IrNiO4 (space group #13), (001) surface plane, 5.0 Å film by r2SCAN -> surface energy 1.24 J/m²
ThBrCl (space group #11), 2D form, 1 layer by r2SCAN+D3(BJ) -> cleavage energy 0.25 J/m²
Nb2Ti3C5 (space group C2/m), (100) surface, 4.4 Å film by v2-sregTM -> near-Fermi-level density of states (DOS, window half-width ≈ 0.2 eV) 0.636 states/eV per atom
Y2NiGe3 (space group P6/mmm), Fe substituting for Ni, 1 in 4 by SCAN+rVV10 -> near-Fermi-level density of states (DOS, window half-width ≈ 0.4 eV) 0.385 states/eV per atom, spin polarization near EF -9.43 %, maximum local spin moment 2.130 μ_B
Ag3Cu2InSn2 (space group #6) by HISS (remark: doubtful: it relaxed to a cell whose proportions differ from the given one's by over 8%) -> near-Fermi-level density of states (DOS, window half-width ≈ 0.4 eV) 0.231 states/eV per atom
w-boron nitride, As on the B site (AsB), 1 in 36 by HSE06 (remark: doubtful: this method may have relaxed the cell to another structure than the given one) -> calculated maximum gap around the Fermi energy 3.932 eV, calculated HOMO-LUMO gap 3.932 eV [experimental value: undoped BN (hexagonal (α-BN), P63/mmc): band gap = 6.0 eV (approximate)]
FeCo2Ga (space group #225), (110) surface plane, 4.0 Å film by PBEsol -> work function φ 4.80 eV
CoAg (space group #156) by PBEsol -> near-Fermi-level density of states (DOS, window half-width ≈ 0.4 eV) 0.711 states/eV per atom, spin polarization near EF -57.09 %, maximum local spin moment 1.777 μ_B
MnSn4Te4Se (space group #79) by MACE-MPA-0 (machine-learned potential) -> elastic constant C44 9.90 GPa, highest Γ-point phonon frequency of the simulation cell 153.8 1/cm, ΔE_mix vs. I4 MnSn4Te5 and I4 MnSn4Se5 -2.640 meV per atom, ν (Hill average) 0.297, longitudinal wave speed cL in a polycrystal 3.172 km/s, polycrystalline transverse sound velocity 1.704 km/s
cubic antiperovskite Ca3GeO by HSE06 -> mean atomic volume 21.1 A^3/atom [experimental value: volume = 21.14 Å³/atom (diffraction)]
Ba6Mg2In (space group Fmmm), (100) surface, 12.1 Å film by HSE06 -> near-Fermi-level density of states (DOS, window half-width ≈ 0.2 eV) 0.879 states/eV per atom
MnP-type PtGe (space group Pnma), (110) surface, 7.8 Å film by WC -> work function φ 4.72 eV